PET-OMat-S (machine-learned potential) run on AlLaGe (space group I41md, tetragonal), +0.75% uniaxial strain parallel to [110] finished: mean atomic volume = 23.8 Å3/atom; vs experimental value: unstrained AlLaGe (I41md): volume = 23.23 Å³/atom (diffraction)
revPBE run on zinc-blende GaAs (space group F-43m), -3% biaxial strain in the (001) plane finished: mean atomic volume = 23.6 Å3/atom; vs experimental value: unstrained GaAs (F-43m): volume = 22.59 Å³/atom (diffraction)
rigid-ion Morse (force field) run on tetragonal TiBaO3 (space group P4mm, tetragonal), +0.5% uniaxial strain parallel to [100] (remark: doubtful) finished: mean atomic volume = 12.8 Å3/atom; vs experimental value: unstrained TiBaO3 (P4mm): volume = 12.86 Å³/atom (diffraction)
rev-vdW-DF2 run on ordered Ge0.5Sn0.5O (space group P4mm, tetragonal) finished: harmonic mean of the directional hole effective masses = 1.133 mₑ
revPBE run on ordered GeTe0.5Se0.5 (space group P4/mmm, tetragonal) finished: calculated band gap = 0.00 eV
GGA-PBEsol run on La2O3 (space group P6/mmm), -2% biaxial strain in the (0001) plane finished: energy difference ΔE with respect to the unstrained lattice = 10.02 meV per atom, average in-plane stress (tensile positive) = -3.480 GPa
GGA-PBEsol run on TaLaCa2O6 (space group Pmm2, orthorhombic) finished: mean atomic volume = 16.9 Å3/atom
GGA-PBE run on Zr2GeSiO8 (space group I-4, tetragonal), +1% biaxial strain parallel to (100) finished: calculated band gap = 3.89 eV